DFT results

MACE-MPA-0 (machine-learned potential) predicts that Ge5SiN8 [#166] (+1% biaxial strain in the (10-10) plane) has an energy relative to the unstrained structure of 2.943 meV atom⁻¹ and a mean in-plane normal stress in the tension-positive convention of 4.667 GPa. PET-MAD-S 1.6 (machine-learned potential) gives MgBaF2Cl2 [#166] a wavenumber of the lowest-lying optical phonon at the Brillouin zone centre (negative if imaginary) of -145.0 cm⁻¹. AM05 gives ReTeMoO9 [#38] (remark: doubtful) a DOS within ~0.4 eV of E_F of 0.065 states/eV per atom. PBE predicts that TiAl (titanium aluminide) [#187] (+2% biaxial strain in the (0001) plane) has a wavenumber of the lowest-lying optical phonon at the Brillouin zone centre (negative if imaginary) of 182.2 cm⁻¹. r2SCAN predicts that MoMnB2 [#119] (on the lattice of WMoB2) has a DOS within ~0.2 eV of E_F of 0.423 states/eV per atom, a spin polarisation in the vicinity of the Fermi level of -5.36 % and a maximum site-projected spin moment of 2.675 Bohr magnetons. PBEsol predicts that AlGaN2 [#123] has a c33 of 398.6 GPa and a c44 of 254.4 GPa. PBEsol predicts that NaLaAu4O8 [I-4] has a hole effective mass (harmonic mean over directions) of 3.784 m_e. PBEsol predicts that FePdTe2Se2 [#10] has a magnetic moment of 0.14 μB per atom. LDA predicts that rock salt aluminum nitride has a mean atomic volume of 8.0 Å³ per atom. Measurements on AlN (P63mc) find a volume of 10.43 Å³/atom (diffraction). TPSS gives WP2 (tungsten diphosphide) [#36] a DOS within ~0.2 eV of E_F of 0.182 states/eV per atom. GFN1-xTB (tight binding) gives WMoSe4 [#164] a calculated E_g^dir of 1.228 eV. Measurements on WMoSe4 (alloy, P63/mmc) find a smallest direct gap of 1.6 eV (80 K, reflectance). PET-OMat-S (machine-learned potential) gives WAlN2 [#44] a Voigt–Reuss–Hill shear modulus of 136.8 GPa, an aggregate Young's modulus Y (VRH) of 351.3 GPa, a Voigt-Reuss-Hill Poisson ratio ν_VRH of 0.284, a longitudinal wave velocity of the polycrystalline aggregate of 6.638 km/s, a polycrystalline transverse sound velocity of 3.647 km/s and a Debye temperature (elastic) of 568.8 K. HSE06@PBE gives Bi2O2ICl [#31] a calculated band gap E_g of 2.84 eV. Experimentally, Bi2O2ICl (alloy, P4/nmm) has a band gap of 1.86 eV (optical absorption edge). PBE predicts that SnWS4 [#65] has a mean atomic volume of 22.1 Å³ per atom. r2SCAN predicts that K2NaCl3 [P-3m1] has a calculated band gap E_g of 5.84 eV. Tersoff (force field) predicts that BC8 germanium (at 1 GPa) has a wavenumber of the lowest-lying optical phonon at the Brillouin zone centre (negative if imaginary) of 112.5 cm⁻¹. PBE gives HfZrO4 (HZO) [#115] (+1% uniaxial strain along [001]) (remark: without LO-TO splitting) an ω_max(Γ) of 641 cm⁻¹. rigid-ion Morse (force field) predicts that Cu2O [Pn-3m] has a wavenumber of the lowest-lying optical phonon at the Brillouin zone centre (negative if imaginary) of -32.35 cm⁻¹. PBEsol gives Sn2InCuAg4 [#6] (remark: doubtful: it includes the strain energy of another functional's geometry) an enthalpy of formation of 0.02 eV atom⁻¹. r2SCAN predicts that a free-standing 2D crystal of La2GeBr2 (+0.8% biaxial strain in its plane) has an electron affinity of 4.14 eV. PBEsol predicts that LaCuOSe (lanthanum copper oxyselenide) [#129] has a mean atomic volume of 17.4 Å³ per atom. When it is measured, the volume is 18.19 Å³/atom (diffraction). PBEsol predicts that inverse perovskite InLa3O has a DOS within ~0.2 eV of E_F of 0.605 states/eV per atom, a Voigt–Reuss–Hill shear modulus of 40.33 GPa, an aggregate Young's modulus Y (VRH) of 102.2 GPa, a c11 of 134.8 GPa, a c12 of 42.56 GPa and a c44 of 36.88 GPa. PBE predicts that Al3GaZn6O12 [#8] (+1% uniaxial strain along [001]) has a mean atomic volume of 11.1 Å³ per atom. MACE-MPA-0 (machine-learned potential) gives HfAl2MgO6 [#155] (remark: without LO-TO splitting) an ω_max(Γ) of 741 cm⁻¹.